Simulation summary

When orthorhombic Mg$_2$GeO$_4$ (space group Cmc2$_1$, #36) is calculated with MACE-MPA-0 (machine-learned potential), the volume per atom is 9.7 Å^3/atom. In the lab, Mg2GeO4 (Fd-3m) shows a volume of 10.01 Å³/atom (diffraction).